Calculated properties

r²SCAN run on Sc2MoO6 in P4_2/mnm finished: K_0 = 196 GPa
r²SCAN run on Ta2Cu2Be15 in R-3m finished: K_0 = 156 GPa
r²SCAN run on Mn3Fe2Si3 in P63/mcm finished: K_0 = 161 GPa
r²SCAN run on antiperovskite Y3TlC finished: K_0 = 83 GPa
r²SCAN run on Sc3Ir4Zn in P4/mmm finished: K_0 = 190 GPa
r²SCAN run on SrZn(CO3)2 in R-3 finished: K_0 = 96 GPa
r²SCAN run on MgTa3Ru4 in Pmmm finished: K_0 = 237 GPa
r²SCAN run on MgZr4O9 in C2/m finished: K_0 = 171 GPa
GGA-PBEsol run on NbCrGe in P-62m finished: K_0 = 215 GPa
r2SCAN+U run on YCu2O4 in C2/c finished: K_0 = 173 GPa
r²SCAN run on Ta2TeSe2 in P2_1/m finished: K_0 = 73 GPa
r²SCAN run on AgAl4 in R-3m finished: K_0 = 98 GPa
r2SCAN+rVV10 run on KLi2YI6 in R3 finished: K_0 = 17 GPa
r²SCAN run on LiNi2Rh in Cmmm finished: K_0 = 161 GPa
r2SCAN+rVV10 run on BaIr2In3 in Cmcm finished: K_0 = 86 GPa
r2SCAN+U run on mawbyite (PbFe2(AsO4)2(OH)2) finished: K_0 = 95 GPa
r²SCAN run on tungsten hemiboride in I4/mcm finished: K_0 = 349 GPa
r²SCAN run on BaLaF5 in P4/nmm finished: K_0 = 85 GPa
r2SCAN+rVV10 run on PbS3 in P21/m finished: K_0 = 20 GPa
r2SCAN+rVV10 run on Ca5Ga2Sb6 in Pbam finished: K_0 = 44 GPa [experiment: bulk modulus 40.9 GPa (speed of sound)]
r2SCAN+rVV10 run on (C4H6O4)(CH4ON2) in C2/c finished: K_0 = 21 GPa
r²SCAN run on boron subphosphide in R-3m finished: K_0 = 207 GPa [experiment: bulk modulus 192 GPa (rhombohedral, alpha-boron related, powder, 300 K, synchrotron X-ray diffraction in diamond anvil cell)]
r²SCAN run on LiCa3OsO6 in R-3c finished: K_0 = 112 GPa
r²SCAN run on YNi5Zn7 in Imm2 finished: K_0 = 132 GPa